First-principles data

Task: estimate the hybrid DFT (HSE06) result for Al2PSb in Pmn21 (on the lattice of Ga2PSb).
Answer: computed band gap 1.12 eV

Task: estimate the HISS result for WCo5 intermetallic in P-62m (cell parameters taken from CuCo5) (remark: doubtful: the cell isn't fully relaxed).
Answer: computed band gap 0.00 eV

Task: estimate the DFT (r2SCAN) result for the beryllium silver titanium selenide BeAg2TiSe4 in I-4 (at p = 3 GPa).
Answer: computed band gap 1.25 eV

Q: What does WC give for the erbium bismuth telluride Er2BiTe in R-3m (cell parameters taken from Y2BiTe)?
A: The computed band gap is 0.00 eV.

Task: estimate the hybrid DFT (HSE06) result for W2RuNi intermetallic in Pmm2.
Answer: computed band gap 0.00 eV

Q: What does N12-SX give for RaBa5As3I3 in Cm?
A: The computed band gap is 1.95 eV.

In experiments on unstrained MoP2 (orthorhombic Cmc21), the band gap is 0 eV (metallic, no gap).
Task: estimate the vdW-DF3-opt1 result for MoP2 in Cmc21 (-2% biaxial strain in the (100) plane).
Answer: computed band gap 0.00 eV

Task: estimate the hybrid DFT (HSE06) result for HfV3CN3 in I4mm (cell parameters taken from Ti3HfCN3).
Answer: computed band gap 0.00 eV

Experimentally, TeBiBr (P3m1) has a band gap of 0.54 eV.
Q: What does HSE06+D3(BJ) give for TeBiBr in P3m1?
A: The computed band gap is 1.59 eV.

Task: estimate the HISS result for Bi3AsSe6 in R3m (+2% equibiaxial strain in (0001)).
Answer: computed band gap 0.56 eV

Q: What does DFT (PBEsol) give for Pb4MgSe2Te3 in R3m?
A: The computed band gap is 0.42 eV.

When SnTe (phase not stated) is measured, the band gap is 0.3 eV (4 K, approximate).
Task: estimate the hybrid DFT (HSE06) result for the tin telluride SnTe in P42/mmc.
Answer: computed band gap 0.00 eV